Calculated properties

Within M05-2X, Cu3NbTe4 in #121 (remark: doubtful) is found to have a theoretical lowest direct band-gap energy E_dir of 3.335 eV. Mg3In2Ge3 in Immm was studied in PET-OMAD-S (machine-learned potential), where its K0 equals 49 GPa. RbKNaSb in #186 was studied in HSE06, where its theoretical lowest direct band-gap energy E_dir equals 0.883 eV and its median optical transition energy equals 3.360 eV. LiAuSe in #63 was studied in BEEF-vdW (remark: doubtful: it relaxed to a cell whose proportions differ from the given one's by over 8%), where its E_f equals -0.65 eV atom⁻¹. Within r²SCAN+SOC, FePt5 in #123 is found to have a near-Fermi-level density of states (DOS, window half-width ≈ 0.2 eV) of 1.125 states/eV per atom, a highest spin magnetic moment among all atomic sites of 3.256 Bohr magnetons and a highest atom-resolved orbital moment mL in absolute value of 0.046 Bohr magnetons. Co3RuNi4Si4 in #2 was studied in SevenNet-l3i5 (machine-learned potential) (remark: doubtful: it relaxed to a cell whose proportions differ from the given one's by over 8%), where its E_f equals -0.52 eV atom⁻¹. Co5PdGe3 in #38 was studied in PBEsol+DMFT, where its max. long-lived d moment (PM state) equals 0.545 Bohr magnetons, its largest instantaneous d-shell magnetic moment equals 1.493 Bohr magnetons and its mass enhancement factor equals 1.891. NaLiRaSnSe4 in #82 was studied in rSCAN, where its median optical transition energy equals 5.687 eV. Rb2AgCrI6 in #164 (spins antiparallel between neighbouring (0001) planes) was studied in PBEsol, where its highest spin magnetic moment among all atomic sites equals 2.987 Bohr magnetons and its energy relative to the FM-initialized state equals 4.19 meV per Cr atom. As measured, unstrained KSrCO3F (P-6m2) has an optical gap of 6.36 eV (single crystal, UV transmission cut-off wavelength). KSrCO3F in #187 (ε_biax = -1% in the (0001) plane) was studied in HSE06@PBE, where its theoretical lowest direct band-gap energy E_dir equals 6.035 eV. Within PBEsol, Hf10Si6C in #162 is found to have a near-Fermi-level density of states (DOS, window half-width ≈ 0.4 eV) of 0.502 states/eV per atom. Ag5Ge in #38 was studied in r2SCAN, where its near-Fermi-level density of states (DOS, window half-width ≈ 0.2 eV) equals 0.293 states/eV per atom. CrMoP2 in #187 (P-6m2 atomic arrangement with 19% mixed pairs) was studied in PET-OMat-S (machine-learned potential), where its E_f equals -0.55 eV atom⁻¹. Ca2Ag in #139 was studied in PET-OMAD-S (machine-learned potential), where its E_f equals -0.20 eV atom⁻¹. Within SOGGA, NbRu2Co in #25 is found to have an E_f of -0.14 eV atom⁻¹. Within OFR2, HfGaIr2 in #225 is found to have a theoretical electronic band gap of 0.00 eV. Within MACE-MPA-0+D3(BJ) (machine-learned potential), Ba2SiO4 in P21/m (-3.6% biaxial strain in the (100) plane) is found to have a strain energy Es of 13.04 meV per atom and a mean biaxial stress (tension positive) of -3.292 GPa. Within r2SCAN, RuCo3Ni in R3m (remark: doubtful: it includes the strain energy of another functional's geometry) is found to have an E_f of 0.12 eV atom⁻¹. BiSb3As4Te4 in #8 (fixed BiSb3As4Se4 cell) was studied in r²SCAN+D3(BJ), where its mean nearest-neighbour distance equals 2.676 Å and its average distance from the Te site to its 4 nearest neighbors equals 2.974 Å. ScCr4C4 in #87 (P = 6 GPa) was studied in LDA, where its near-Fermi-level density of states (DOS, window half-width ≈ 0.2 eV) equals 0.775 states/eV per atom. Within SevenNet-0 (machine-learned potential), Pd3AuIn5Sn3 in #8 is found to have a K0 of 64 GPa. Cu4N in #221 (fixed Co4N cell) was studied in PBEsol, where its theoretical electronic band gap equals 0.00 eV. C18H10Cl2O2S2 in P-1 was studied in LDA (remark: doubtful: it includes the strain energy of another functional's geometry), where its E_f equals -0.14 eV atom⁻¹. Within LAK, NbCo2Ag in Fm-3m is found to have a volume of 14.2 A^3/atom.